According to r²SCAN, Ba6La2Al4O15 (#13) has an average Bader volume per Ba atom of 24.1 Å^3, an average Bader volume per La atom of 17.9 Å^3, an average Bader volume per Al atom of 3.6 Å^3 and an average Bader volume per O atom of 16.9 Å^3.
At the r²SCAN level, Pt2CuIn (#123) shows a real dielectric function ε1(633 nm) of -4.7 and an Im(ε) at 633 nm of 18.
At the r2SCAN+U+rVV10 level, Co(NH3)2Cl2 (#12) shows an AFM–PM transition temperature TN of 12 K, a mean-field critical temperature of 17 K, a Curie-Weiss temperature θCW of -1.9 K, a magnon bandwidth W of 5.0 meV and a maximum spin-wave velocity of 0.99 km s⁻¹.
According to r²SCAN, Zn(IO3)2 (#4) has an average electron effective mass of 1.50 m_0.
At the r²SCAN level, Y12Co6Au (Im-3) shows a formation energy from the elements of -0.13 eV atom⁻¹.
According to GW (G0W0@HSE06), Sr3TiVO7 (I4mm) has a theoretical min. direct gap of 2.67 eV, a quasi-particle pole strength at the valence band top of 0.75 and a Z_CBM of 0.77.
According to r²SCAN, PdPtCuIn (#119) has an atomic volume of 15.3 Å³ per atom.
At the r²SCAN level, KHfS2F (#11) shows a magnitude of e²qQ/h at the Hf site of 883 MHz, a highest-frequency Hf NQR line of 188 MHz, an electric field gradient Vzz at F of 3.88 ×10²¹ V/m² and a η of the EFG at F of 0.16.
According to r²SCAN, TiPd2Cu (#59) has a Ti 3d PDOS at EF (states/eV/Ti atom) of 1.04, a Pd 4d PDOS at EF (states/eV/Pd atom) of 0.14 and a Cu 3d PDOS at EF (states/eV/Cu atom) of 0.10.
According to r2SCAN+U+rVV10, Rb2CoBr2F2 (C2/m) has an electric field gradient Vzz at F of 7.16 ×10²¹ V/m² and a η of the EFG at F of 0.40.
According to r²SCAN, Ca3N2 (#60) has an energy separation between the two highest valence bands of 0.00 eV.
At the r2SCAN+rVV10 level, C9H12N4S (#2) shows an average Bader volume per C atom of 9.3 Å^3, an average Bader volume per H atom of 5.7 Å^3, an average Bader volume per N atom of 12.7 Å^3 and an average Bader volume per S atom of 30.6 Å^3.
According to r²SCAN, K2CrHf2S6 (#12) has an average Bader volume per K atom of 21.4 Å^3, an average Bader volume per Cr atom of 11.5 Å^3, an average Bader volume per Hf atom of 12.2 Å^3 and an average Bader volume per S atom of 29.9 Å^3.
According to r²SCAN, YCo3Si2 (#191) has an Y 4d PDOS at EF (states/eV/Y atom) of 0.23, a Co 3d PDOS at EF (states/eV/Co atom) of 0.51 and a Si 3p PDOS at EF (states/eV/Si atom) of 0.19.
At the r2SCAN+rVV10 level, CrGeOS (#38) shows an atomic volume of 16.1 Å³ per atom.
At the HSE level, BaPdGeSi2 (I4mm) shows a theoretical band gap of 0.00 eV.
According to r²SCAN, Ti8RhCu3 (#123) has an interband ε2 at 0.5 eV of 68, an interband ε2 at 0.75 eV of 47, an interband ε2 at 1 eV of 44, an interband ε2 at 1.25 eV of 36, an interband ε2 at 1.5 eV of 31 and an interband ε2 at 2 eV of 28.
According to r2SCAN+rVV10, In2S3 (#9) has a shear modulus G of 14.6 GPa, an elastic modulus of 37.6 GPa, a Poisson's ratio of 0.29, a density of 4.18 g/cc, a K of 28.8 GPa and an A^U of 2.0. Measurements on In2S3 (I41/amd) find a density of 4.63 g/cm³ and a bulk modulus of 57 GPa (powder, 300 K, synchrotron X-ray diffraction in a diamond anvil cell).
At the r2SCAN+rVV10 level, K2InBiO (P21/m) shows a per-atom electron population of the occupied Bi(6s) states of 1.7, a normalized first moment of the occupied Bi 6s projected density of states about the VBM of -10.50 eV, a per-atom electron population of the occupied Bi(6p) states of 3.8, a normalized first moment of the occupied Bi 6p projected density of states about the VBM of -1.82 eV, a per-atom electron population of the occupied O(2p) states of 5.2 and a normalized first moment of the occupied O 2p projected density of states about the VBM of -2.48 eV.
According to r2SCAN+rVV10, LiGdPo2 (R-3m) has an average Bader volume per Li atom of 4.4 Å^3, an average Bader volume per Gd atom of 19.6 Å^3 and an average Bader volume per Po atom of 49.9 Å^3.
At the r²SCAN level, Ni3Zn7 (#12) shows an average Bader volume per Ni atom of 12.8 Å^3 and an average Bader volume per Zn atom of 12.2 Å^3.
According to r²SCAN, CaYPtCu (Amm2) has a real dielectric function ε1(633 nm) of -6.0 and an Im(ε) at 633 nm of 14.
At the r²SCAN level, Sr2Ni2In3 (#12) shows an interband ε2 at 3 eV of 9.5 and an interband ε2 at 5 eV of 4.9.
At the r2SCAN+rVV10 level, chalcanthite (CuSO4·5H2O) shows a μ_0M_s of 0.067 T.
According to HSE, UPS (#129) has a theoretical band gap of 0.00 eV. As measured, UPS (P4/nmm) has a band gap of 0 eV (metallic, no gap).
According to r²SCAN, Mg14ZnAl (Amm2) has an atomic volume of 21.5 Å³ per atom.
At the r²SCAN level, tin-119 Mössbauer spectra of Ho3Ag4Sn4 (#71) shows a mean isomer shift δ with respect to CaSnO3 or SnO2 of 1.70 mm/s.
According to r2SCAN shifted to the HSE06 gap, SrOsTeO6 (#149) has a long-wavelength limit of the optical refractive index n∞ of 4.00, a high-frequency dielectric constant ε∞ of 16.0, a refractive index at a wavelength of 589 nm of 2.22, a birefringence Δn at long wavelengths of 2.626, a birefringence at 589 nm of 0.198 and an optical absorption edge at 1 μm⁻¹ (direct transitions only) of 0.41 eV.
According to r²SCAN, TaPd4Pt4 (#139) has an elastic stiffness C11 of 349 GPa, an elastic stiffness C12 of 140 GPa, an elastic stiffness C13 of 200 GPa, an elastic stiffness C33 of 302 GPa, an elastic stiffness C44 of 104 GPa and an elastic stiffness C66 of 45.2 GPa.
At the r²SCAN level, Rb2La2PuO6 (C2/m) shows a convex hull distance ΔE_hull of 47 meV atom⁻¹, a cohesive energy (E_coh) of 5.68 eV atom⁻¹, a density of 5.70 g/cc and a DFT+SOC formation energy of -2.997 eV atom⁻¹.
At the r²SCAN level, IrCu3 (#129) shows a Cu–Cu nearest-neighbor distance of 2.48 Å and an Ir–Ir nearest-neighbor distance of 2.64 Å.
According to r2SCAN+rVV10, CsRbBeCl4 (#11) has a formation energy from the elements of -2.16 eV atom⁻¹.